First-principles data

Crystal & Space group & System & expt. & Method & Remark & Result \\
\hline
GaAl6P7 & Cm, no. 8 & -3% equibiaxial strain in (010) & - & MACE-MPA-0+D3(BJ) (machine-learned potential) & - & V/N 19 Å^3/atom \\
B20 PtAl & - & P = 3 GPa & PtAl (FeSi type, P213) at ambient pressure: a = 4.866 Å; PtAl (P213) at ambient pressure: density 12.8 g/cm³ (X-ray) & r2SCAN & - & lattice parameter along the a axis 4.855 Å; D_calc 12.89 g/cm³; mean distance to the closest neighbouring atom 2.593 Å; distance from platinum to the closest atom in its first coordination shell 2.593 Å; longest Pt bond length in the first coordination shell 2.612 Å; ΔV/V_0 -1.401 % \\
SiGe3 & P3m1, no. 156 & - & - & PBEsol & doubtful: the gap is so narrow that the bands may be crossed or inverted & calculated bandgap energy 0.0 eV \\
C14 TaCr2 & - & - & TaCr2 (Fd-3m): formation enthalpy -26.99 kJ/mol (298 K, heat capacity combined with earlier thermochemical measurements) & PBEsol & - & formation energy -0.1 eV atom⁻¹ \\
Sn3C & R3m & - & - & optB86b-vdW & doubtful: it includes the strain energy of another functional's geometry & formation energy 0.5 eV atom⁻¹ \\
Li8VO6 & R-3, no. 148 & - & - & PBE & - & D_calc 2.700 g/cm³; mean distance to the closest neighbouring atom 1.927 Å; lattice parameter along the a axis 5.368 Å; c 14.97 Å; average V-site bond length (6 nearest neighbors) 1.998 Å \\
MgMnSe2 & Cm & - & - & PBE & - & formation energy -0.8 eV atom⁻¹ \\
Ba2CeCrS6 & P4/mmm & - & - & PBEsol & - & spin polarization P close to the Fermi level 48.71 %; maximum atom-resolved spin moment 2.537 μB \\
CsTlCl3 & Fm-3m & - & - & rSCAN & - & directional harmonic mean hole mass ⟨1/m_h*⟩⁻¹ 0.614 m₀ \\
HfZr2Se6 & I4/mmm, no. 139 & - & - & PBEsol & doubtful & electronic density of states near the Fermi level (within about 0.2 eV) 0.400 states/eV per atom \\
delta-WN & P-6m2, no. 187 & +3% biaxial strain in (0001), no Poisson relaxation & - & PBE & - & mean distance to the closest neighbouring atom 2.243 Å; distance from tungsten to the closest atom in its first coordination shell 2.243 Å; longest W bond length in the first coordination shell 2.243 Å \\
CdTe & - & - & volume 34.01 Å³/atom (diffraction) & r2SCAN & doubtful & V/N 35 Å^3/atom \\